DFT results

ThSe$_{3}$ (P2$_{1}$/m) by r²SCAN+rVV10 -> E$_{f}$ -1.57 eV per atom
ordered Na$_{0.5}$Li$_{0.5}$AlTe$_{2}$ (I4) by HSEsol -> theoretical E$_{g}$^dir 1.97 eV, density 4.42 g cm⁻³, energy relative to competing phases 51 meV atom⁻¹
Ta3N5 (Cmcm) by r²SCAN -> average volume per atom 12.8 A^3/atom [experiment: volume 12.73 Å³/atom (diffraction)]
ThTe (P-6m2) by r²SCAN -> K$_{0}$ 79 GPa [experiment: ThTe (Pm-3m): bulk modulus 102 GPa (high-pressure X-ray diffraction)]
GdPtGe$_{2}$ (Immm) by r²SCAN -> average volume per atom 19.6 A^3/atom
NiAs-type CrSb by r²SCAN -> shear modulus μ 49 GPa, elastic modulus (E) 121 GPa
Cs$_{2}$MnO$_{3}$ (P2$_{1}$/m) by r²SCAN+U -> E$_{f}$ -1.78 eV per atom
CoPt$_{5}$Ge (P4/mmm) by GGA-PBE -> density 16.63 g cm⁻³, energy relative to competing phases 25 meV atom⁻¹, E$_{coh}$ 5.39 eV per atom, N(E$_{F}$) 0.68 per eV per atom
Hg$_{3}$Br$_{5}$Cl (Cmc2$_{1}$) by HSE -> theoretical band gap 3.39 eV
LuScIr$_{2}$ (Fm$\bar{3}$m) by GGA-PBE -> K$_{0}$ 156 GPa
Li$_{3}$B$_{13}$N$_{14}$ (Pc) by r²SCANh -> theoretical band gap 3.84 eV
TiP$_{2}$O$_{6}$ (R$\bar{3}$), gap: G0W0, wavelength: 589, thickness: 500 by r²SCAN+rVV10 with independent particles and G0W0's gap, where absorption reaches 1 per μm (remark: by direct transitions alone, 0.08 eV above the indirect gap) -> optical absorption edge taken at α = 1 μm⁻¹ 4.78 eV
ZnHfN$_{2}$ (P3m1) by r²SCAN -> net spin moment 0.00 μB/atom
Cs$_{2}$CN$_{2}$ (C2/m) by GGA-PBE -> density 4.02 g cm⁻³, energy relative to competing phases 21 meV atom⁻¹, E$_{coh}$ 4.39 eV per atom
Y$_{2}$Pt$_{3}$Cu$_{14}$ (R$\bar{3}$m) by r²SCAN -> density 10.09 g cm⁻³, energy relative to competing phases 77 meV atom⁻¹, E$_{coh}$ 4.45 eV per atom, N(E$_{F}$) 0.37 per eV per atom
RhBe$_{4}$B (R3m) by GGA-PBE -> E$_{f}$ -0.37 eV per atom